Within PBE0, wurtzite InP ([0001] axis strained uniaxially by +1.5%) is found to have a computed band gap Eg of 1.83 eV. In experiments on InP (P63mc), the band gap is 1.42 eV (nanostructure, 300 K, photoluminescence).
tetragonal Na2NiCl4 in I4_1/amd, tetragonal ((001)-layered antiferromagnetic order) was studied in DFT (PBEsol), where its maximum local spin moment equals 1.425 Bohr magnetons and its energy with respect to the ferromagnetically initialized state equals 5.09 meV per Ni atom.